Compound; Symmetry; System; Method; Remark; Result; observed
CaLaPt2Ni6B2; P6/mmm; (0001) plane strained biaxially by +2%, remaining dimensions unchanged; WC; -; "DOS within ~0.4 eV of E_F 0.495 states/eV per atom; strain energy per atom 11.68 meV/atom; average in-plane stress (tensile positive) 7.009 GPa"; -
C4H6N6O3; C2/c; -; r²SCAN+D3(BJ); doubtful; hole eff. mass (directional harmonic avg.) 4.965 m₀; -
Ti3TaTl2C2; P3m1; pressurized to 3 GPa; DFT-r2SCAN; -; dilatation ΔV/V -1.966 %; -
NbRuMo4; Cmmm; -; DFT-HSE06; -; calculated electronic band gap 0.00 eV; -
KGdSSe; R3m; -; DFT-PBEsol; -; "crystallographic density D_x 4.705 g/cm³; average distance from each atom to its closest neighbor 2.905 angstrom; lattice constant a 4.114 angstrom; unit cell dimension c 22.21 angstrom; average of the 6 shortest interatomic distances from the Gd site 2.823 angstrom"; -
Zn2HfPbO6; R3; -; DFT-HSE06; -; calculated lowest direct bandgap 2.562 eV; -
CSe2; Pa-3; -; DFT (LDA); -; hole eff. mass (directional harmonic avg.) 0.860 m₀; -
ordered Sr0.5Ca1.5RhAgN; Fmmm; -; DFT-HSE06; -; formation enthalpy -0.50 eV/atom; -
cubic Pb2ScNbO6; Fm-3m; -; SCAN+rVV10; -; formation enthalpy -2.56 eV/atom; -
MnNbS4; P2/m; -; HSE06+D3(BJ); -; "DOS within ~0.2 eV of E_F 0.157 states/eV per atom; spin polarization ratio near the Fermi energy 58.64 %; maximum atom-resolved spin moment 3.796 μ_B"; -
UFeS3; Cmcm; +1.6% uniaxial deformation along [001]; DFT-PBEsol; -; net spin moment 0.40 μB/atom; -
FeCoSi; Pnma; (010) biaxial strain, ε = +2.4%; DFT-HSE06; -; net spin moment 1.22 μB/atom; -
Fe5Pt4Co; P4/mmm; -; EAM (force field); without LO-TO splitting; maximum zone-center phonon frequency (no LO-TO splitting) 294 cm⁻¹; -
CsRbLa2O4; P-6m2; -3% uniaxial strain along [1-100], other dimensions held; DFT-PBEsol; doubtful; hole eff. mass (directional harmonic avg.) 1.472 m₀; -
YAg2Al2; I4/mmm; -; revTPSS; -; formation enthalpy -0.28 eV/atom; -
Ca6Mg2N; Fm-3m; -; PET-OMat-S (machine-learned potential); -; "Voigt–Reuss–Hill shear modulus 10.66 GPa; Hill Young's modulus E_H 28.17 GPa; C11 31.95 GPa; C12 23.33 GPa; C44 19.22 GPa; Poisson's ratio (Hill) 0.321"; -
USSe; Pnma; +1.5% uniaxial strain along [100]; rVV10; -; atomic volume 22.9 Å3/atom; -
Pd6CuAuIn2; P-1; (001) biaxial strain, ε = +1.6%; HSEsol+SOC; -; calculated electronic band gap 0.00 eV; -
CrFe2Si3; Cmmm; -; DFT-PBEsol; -; "crystallographic density D_x 5.189 g/cm³; average distance from each atom to its closest neighbor 2.382 angstrom; lattice constant a 4.803 angstrom; cell parameter along the b axis 8.575 angstrom; unit cell dimension c 3.853 angstrom; average of the 10 shortest interatomic distances from the Cr site 2.428 angstrom"; -
Al2Te3; I41md; under uniaxial strain of +3.6% in the [110] direction, other dimensions fixed; SG4; -; "strain energy per atom 4.381 meV/atom; longitudinal stress in uniaxial tension (+) or compression (−) 1.185 GPa"; -
Sc3GeN2; P63/mmc; pressurized to 3 GPa; SCAN+rVV10; -; DOS within ~0.4 eV of E_F 0.192 states/eV per atom; -
CuAgGe4N6; Amm2; -; DFT-HSE06; -; calculated electronic band gap 0.00 eV; -
C18H15BrF3NO; P1; -; r²SCAN+D3(BJ); -; atomic volume 10.2 Å3/atom; volume = 10.73 Å³/atom (233 K, diffraction)
NaHSe; P4mm; -; rev-vdW-DF2; -; atomic volume 25.2 Å3/atom; -